Calculated properties

TaWB2 in Pmmn, orthorhombic by r2SCAN → volumetric mass density 14.89 g/cc, energy relative to competing phases 18 meV atom⁻¹, E_coh per atom 7.70 eV per atom, electronic density of states at the Fermi level N(EF) 0.30 per eV per atom
MgCdGe2N4 in Pc, monoclinic by r2SCAN+rVV10 → compression modulus 165 GPa
ZrAs2 in Pnma, orthorhombic by PBEsol → compression modulus 122 GPa
K3Na2In4I9 in I4/mmm, tetragonal by DD-r2SCANH with spin-orbit coupling → computed energy band gap 2.37 eV
NaLiMgSiTe4 in Pc, monoclinic, (010) face by r2SCAN+rVV10 → surface energy per unit area 0.32 J m-2
Hf5Ga3 in P63/mcm, hexagonal by r2SCAN (remark: the magnetic order is undecided) → net magnetic moment μ 0.09 Bohr magnetons per atom
La2Co in I4/mcm by r2SCAN → volumetric mass density 6.65 g/cc, energy relative to competing phases 117 meV atom⁻¹, E_coh per atom 4.14 eV per atom, electronic density of states at the Fermi level N(EF) 0.69 per eV per atom
CaGaAlO4 in Imma, (001) surface by r2SCAN → surface energy per unit area 0.73 J m-2
Ta16Os16Ir16Zn15Al in I-43m by r2SCAN → formation enthalpy -0.47 eV per atom
sudburyite (PdSb) in P63/mmc, hexagonal, (20-21) face by r2SCAN → E_vac − EF 4.63 eV
Na2Ta3B8 in R-3m, rhombohedral by r2SCAN → volume 11.1 A^3/atom
Mg2IrGa in F-43m, cubic by r2SCAN+rVV10 → volumetric mass density 8.35 g/cc, energy relative to competing phases 152 meV atom⁻¹, E_coh per atom 3.89 eV per atom, electronic density of states at the Fermi level N(EF) 0.38 per eV per atom
HfCuAu in P4/nmm, tetragonal by r2SCAN (remark: the magnetic order is undecided) → site magnetic moment (max.) 0.09 Bohr magnetons, saturation magnetic polarisation Js 0.05 T, magnitude of the spin polarisation of the Fermi-level density of states 19 %
InS in P63/mmc by HSE06 → computed minimum vertical gap between the valence and conduction bands 1.70 eV, computed energy gap including spin-orbit interaction 1.70 eV; vs lab value: InS (orthorhombic, Pnnm): band gap 1.9 eV; InS (β, orthorhombic): smallest direct gap 2.58 eV
Zr5Cd4PbB8 in P-6m2 by r2SCAN → energy relative to competing phases 47 meV atom⁻¹, electronic density of states at the Fermi level N(EF) 0.26 per eV per atom
Mg4FeO5 in I4/m, tetragonal by r2SCAN+U → volume 9.5 A^3/atom
Mg2ZrN2 in P-3m1, trigonal, (0001) face by r2SCAN+rVV10 → surface energy per unit area 1.10 J m-2
Li2RhAs in F-43m, cubic by r2SCAN+rVV10 → compression modulus 104 GPa
GaTi3O8 in P-1, triclinic by r2SCAN+U → volumetric mass density 4.57 g/cc, energy relative to competing phases 104 meV atom⁻¹
KNiO2 in I-42d by r2SCAN+U → shear modulus of elasticity 26 GPa, Young's modulus of elasticity 69 GPa
CdTe in Pnnm, orthorhombic by r2SCAN+rVV10 → compression modulus 30 GPa; vs lab value: CdTe (zincblende, F-43m): bulk modulus 42.5 GPa (ultrasonic)
Cs3BiSe4 in P21/c by r2SCAN+rVV10 → shear modulus of elasticity 7 GPa, Young's modulus of elasticity 18 GPa
stibioclaudetite (SbAsO3) in P21/c by HSE06+D3 → formation enthalpy -1.26 eV per atom
HfOSe in P213, cubic by r2SCAN → compression modulus 141 GPa
InGaSe3 in R3m, rhombohedral by r2SCAN+rVV10 → sliding barrier ΔE_slide 2.13 meV/Å²
orthorhombic InVO4, (112) face by r2SCAN+rVV10 → surface energy per unit area 0.98 J m-2
Sm2O2(CO3) in C2/c, (20-1) surface by r2SCAN (remark: may be polar) → surface energy per unit area 1.13 J m-2
rock-salt CaO in Fm-3m by r2SCAN → EST(h⁺) 0.18 eV, separation between the STH level and the top of the valence band 1.09 eV
Dy15AsO24 in P1, triclinic by derived from HSE06, and from the study of self-trapping (r2SCAN, with the carrier's self-interaction removed), with any spin-orbit correction (remark: 4f levels left out) → computed separation of the self-trapped hole level from the CBM (any SOC correction included in the gap) 2.40 eV
CsLaNb2O7 in Pmc21, orthorhombic by r2SCAN → volume 15.6 A^3/atom; vs lab value: CsLaNb2O7 (P4/mmm): volume 15.49 Å³/atom (296 K, diffraction)
Ni2In2O7 in Fd-3m, cubic, (111) face, spin polarisation off by r2SCAN (remark: may be polar) → surface energy per unit area 1.76 J m-2
Sr3SiO in Pnma, (100) surface by r2SCAN+rVV10 → surface energy per unit area 0.76 J m-2